Computed values

CdHgSe2 [Pmn21], (110) surface, 11.4 Å film
functional: r2SCAN meta-GGA
calculated VBM–CBM gap: 1.01 eV

WSSe [R3m]
functional: rSCAN
calculated VBM–CBM gap: 0.93 eV
measured: WSSe (R3m): optical gap 1.84 eV (film, 1 layer, photoluminescence band centre)

GeCr2SiSe6 [R3]
functional: HSEsol
calculated VBM–CBM gap: 1.38 eV

rock-salt baria [Fm-3m], (001) surface, 8.2 Å film
functional: WC
remark: doubtful: the pseudopotential, basis or grid may have caused an error
calculated VBM–CBM gap: 2.24 eV
measured: bulk BaO (rocksalt, Fm-3m): band gap 4.0 eV

Mo2C [Pbcn], (001) surface, 5.2 Å film
functional: GGA-PBEsol
calculated VBM–CBM gap: 0.00 eV
measured: bulk Mo2C (alpha-Mo2C, orthorhombic, Pbcn): band gap 0 eV (a metal, no gap)

InGaAlAs3, (010) slab, about 10 Å thick ({100} on the underlying tetragonal axes), with P for the outermost As
functional: HSE06@PBE
calculated VBM–CBM gap: 1.45 eV

In3PAsSb [P1]
functional: r2SCAN+rVV10
calculated VBM–CBM gap: 0.00 eV

tantalum(V) oxide [Cmmm], (110) surface, 11.0 Å film
functional: SCAN
calculated VBM–CBM gap: 2.84 eV
measured: bulk Ta2O5 (Amm2): band gap 4.0 eV (powder, diffuse reflectance)

Al9In3S14 [Pm]
functional: optB88-vdW
calculated VBM–CBM gap: 0.00 eV

CuInSSe [Cc], (010) surface, 12.2 Å film
functional: optB88-vdW
calculated VBM–CBM gap: 0.46 eV
measured: bulk CuInSSe (alloy, I-42d): band gap 1.2 eV

Ga2AlP2As [P3m1], (11-20) surface, 4.0 Å film
functional: HSE06@PBE
calculated VBM–CBM gap: 2.65 eV

wurtzite magnesium telluride, (10-10) surface, 4.0 Å film
functional: HSE06@PBE
calculated VBM–CBM gap: 3.60 eV
measured: bulk MgTe (β, wurtzite, P63mc): band gap 3.49 eV (direct)

CuInO2 [R3m], (11-20) surface, 7.0 Å film
functional: r2SCAN meta-GGA
remark: doubtful: the gap is so narrow that the bands may be crossed or inverted
calculated VBM–CBM gap: 0.07 eV

SnGeBi4S8 [C2/m]
functional: HSE06 hybrid DFT
calculated VBM–CBM gap: 1.03 eV

hexagonal zinc monoselenide, (11-20) surface, 6.0 Å film
functional: HSE06@PBE
calculated VBM–CBM gap: 3.32 eV
measured: bulk ZnSe (wurtzite, P63mc): band gap 2.8 eV (0 K, direct)

CoNiSi2 [P21], (001) surface, 8.8 Å film
functional: AM05
calculated VBM–CBM gap: 0.00 eV

indium monoantimonide, (110) slab, about 11 Å thick, with Bi for the outermost Sb
functional: PBE0@PBE
calculated VBM–CBM gap: 1.66 eV

tin(II) sulfate, 2D slab
functional: GGA-PBE
calculated VBM–CBM gap: 4.40 eV

Cs2SnBr2I4 [I4/mmm], (101) surface, 13.6 Å film
functional: GGA-PBE
calculated VBM–CBM gap: 0.66 eV
measured: Cs2SnBr2I4 (alloy, Fm-3m): optical gap 1.4 eV (film, UV-vis-NIR absorption edge)

Sc8AlGaN10 [R-3m]
functional: AM05
calculated VBM–CBM gap: 0.16 eV

Al4In2Te3Se3, 2D slab
functional: GGA-PBE
calculated VBM–CBM gap: 1.65 eV

GeC3 [P-4m2]
functional: GFN1-xTB (tight binding)
calculated VBM–CBM gap: 3.23 eV

PbAs2Se2Te2 [R-3m]
functional: HSEsol
calculated VBM–CBM gap: 0.49 eV

NaMgF3 [Cmcm]
functional: r2SCAN meta-GGA
calculated VBM–CBM gap: 7.87 eV